Mg31VO32 (Pm-3m)
functional: r2SCAN0
remark: the magnetic order is undecided
maximum on-site magnetic moment: 2.25 μB
μ_0M: 0.06 T

Ca2Mn3O8 (R-3m)
functional: r2SCAN meta-GGA
remark: the magnetic order is undecided
maximum on-site magnetic moment: 2.55 μB
μ_0M: 0.70 T
magnetic energy difference ΔE = E_other − E_FM (lowest-energy other order): 0.0 meV per magnetic atom
experimental value: Ca2Mn3O8 (C2/m): ordered moment = 2.5 μB (for Mn, 4 K, neutron powder diffraction)

Pd4Au3 (R-3m)
functional: r2SCAN meta-GGA
remark: the magnetic order is undecided
maximum on-site magnetic moment: 0.43 μB
μ_0M: 0.14 T
absolute spin polarisation at the Fermi level: 66 %
magnetic energy difference ΔE = E_other − E_FM (lowest-energy other order): 1 meV per magnetic atom

CuCrVS4 (Imma)
functional: r2SCAN meta-GGA
maximum on-site magnetic moment: 2.74 μB
μ_0M: 0.39 T
absolute spin polarisation at the Fermi level: 81 %
magnetic energy difference ΔE = E_other − E_FM (lowest-energy other order): 26 meV per magnetic atom

Ag4CuF5 (I4/m)
functional: r2SCAN meta-GGA
maximum on-site magnetic moment: 0.78 μB
μ_0M: 0.00 T
absolute spin polarisation at the Fermi level: 0.00 %
magnetic energy difference ΔE = E_other − E_FM (lowest-energy other order): -49 meV per magnetic atom

LuMnSn2 (P21/m)
functional: r2SCAN meta-GGA
maximum on-site magnetic moment: 3.57 μB
μ_0M: 0.00 T
absolute spin polarisation at the Fermi level: 0.00 %
magnetic energy difference ΔE = E_other − E_FM (lowest-energy other order): -46 meV per magnetic atom

Zn8CrTi7N16 (P1)
functional: r2SCAN meta-GGA
remark: the magnetic order is undecided
maximum on-site magnetic moment: 1.54 μB
μ_0M: 0.06 T
magnetic energy difference ΔE = E_other − E_FM (lowest-energy other order): 0.0 meV per magnetic atom

Re2FeSn (F-43m)
functional: r2SCAN meta-GGA
maximum on-site magnetic moment: 2.63 μB
μ_0M: 0.55 T
absolute spin polarisation at the Fermi level: 16 %
magnetic energy difference ΔE = E_other − E_FM (lowest-energy other order): 7 meV per magnetic atom

Sc3Al (P63/mmc)
functional: DFT (PBEsol)
remark: the magnetic order is undecided
maximum on-site magnetic moment: 0.06 μB
μ_0M: 0.04 T
absolute spin polarisation at the Fermi level: 6 %
magnetic energy difference ΔE = E_other − E_FM (lowest-energy other order): 0.0 meV per magnetic atom

CrGeO4 (Cmmm)
functional: r2SCAN+U
maximum on-site magnetic moment: 1.91 μB
μ_0M: 0.41 T
absolute spin polarisation at the Fermi level: 100 %
magnetic energy difference ΔE = E_other − E_FM (lowest-energy other order): 23 meV per magnetic atom

Eu4Sb2O (I4/mmm)
functional: r2SCAN meta-GGA
maximum on-site magnetic moment: 6.83 μB
μ_0M: 1.63 T
absolute spin polarisation at the Fermi level: 100 %
magnetic energy difference ΔE = E_other − E_FM (lowest-energy other order): 5 meV per magnetic atom

SmMn6Ge6 (P6/mmm)
functional: r2SCAN meta-GGA
remark: 4f moments left out
maximum on-site magnetic moment: 2.49 μB
μ_0M: 0.00 T
absolute spin polarisation at the Fermi level: 0.00 %
magnetic energy difference ΔE = E_other − E_FM (lowest-energy other order): -16 meV per magnetic atom